Task: estimate the rev-vdW-DF2 result for SiC [Cmmm] (+1.6% biaxial strain in the (001) plane) (remark: without LO-TO splitting).
Answer: highest optical phonon frequency at Γ 1387 cm^-1
Experimentally, unstrained SiC (3-layer polytype, F-43m) has a highest zone-centre phonon of 795 cm⁻¹ (Raman).

Task: estimate the DFT-r2SCAN result for orthorhombic Hf2TiCoV4Ge4 [Amm2] (remark: without LO-TO splitting).
Answer: highest optical phonon frequency at Γ 329 cm^-1

Task: estimate the HISS result for orthorhombic Sc2HfPt3 [Immm] (remark: without LO-TO splitting).
Answer: highest optical phonon frequency at Γ 229 cm^-1

Task: estimate the GFN1-xTB (tight binding) result for cubic Rh7Al [Fm-3m] (remark: without LO-TO splitting).
Answer: highest optical phonon frequency at Γ 277 cm^-1

Q: What does PET-OMAD-S (machine-learned potential) give for NbRuCuAl [F-43m] (remark: without LO-TO splitting)?
A: The highest optical phonon frequency at Γ is 282 cm^-1.

Task: estimate the DFT-PBEsol result for monoclinic ordered ZnSiP0.5As1.5 [C2] (under biaxial strain of +2% in the (001) plane) (remark: without LO-TO splitting).
Answer: highest optical phonon frequency at Γ 429 cm^-1

Q: What does r2SCAN+D3(BJ)-ATM give for rhombohedral Sr2ScNbO6 [R-3] (remark: without LO-TO splitting)?
A: The highest optical phonon frequency at Γ is 828 cm^-1.

Task: estimate the DFT-r2SCAN result for rhombohedral NaBiHf2O6 [R3] (ε_[11-20] = +3%, uniaxial) (remark: without LO-TO splitting).
Answer: highest optical phonon frequency at Γ 791 cm^-1

Q: What does DFT-HSE06 give for tetragonal V4GaGe [P4/mmm] (under biaxial strain of +1% in the (001) plane) (remark: without LO-TO splitting)?
A: The highest optical phonon frequency at Γ is 354 cm^-1.

Task: estimate the DFT-PBEsol result for tetragonal Zr2CuAs4 [P-4m2] (under biaxial strain of -0.75% in the (001) plane) (remark: without LO-TO splitting).
Answer: highest optical phonon frequency at Γ 248 cm^-1

Q: What does DFT-PBEsol give for tetragonal Ta4AlW5 [P4/mmm] (under biaxial strain of +0.5% in the (001) plane) (remark: without LO-TO splitting)?
A: The highest optical phonon frequency at Γ is 344 cm^-1.

Task: estimate the optB88-vdW result for gray elemental selenium (ε_[1-100] = -0.75%, uniaxial) (remark: doubtful: it relaxed to a cell whose proportions differ from the given one's by over 8%; without LO-TO splitting).
Answer: highest optical phonon frequency at Γ 199 cm^-1
Measurements on unstrained Se (trigonal, P3121) find a highest zone-centre phonon of 233 cm⁻¹ (vibrational spectroscopy).

Task: estimate the DFT (LDA) result for Cd3HgTe4 [R3m] (remark: without LO-TO splitting).
Answer: highest optical phonon frequency at Γ 164 cm^-1

Task: estimate the MACE-MPA-0 (machine-learned potential) result for monoclinic AgCdBi [C2/m] (remark: doubtful: it relaxed to a cell whose proportions differ from the given one's by over 8%; without LO-TO splitting).
Answer: highest optical phonon frequency at Γ 114 cm^-1

Q: What does DFT-r2SCAN give for cubic LaNi2 [Fd-3m] (in the unit cell of LaRh2) (remark: without LO-TO splitting)?
A: The highest optical phonon frequency at Γ is 121 cm^-1.

Task: estimate the DFT-r2SCAN result for monoclinic In6P4SbAs [Cm] (under biaxial strain of -3% in the (010) plane) (remark: without LO-TO splitting).
Answer: highest optical phonon frequency at Γ 340 cm^-1